{"compound": "Y3Sc2Al3O12", "space_group": "Ia-3d", "experiment": "volume 11.55 Å³/atom (diffraction)", "method": "r2SCAN+D3", "V/N [Å^3/atom]": 12}
{"compound": "kagome Fe3Sn2", "method": "vdW-DF2", "V/N [Å^3/atom]": 18}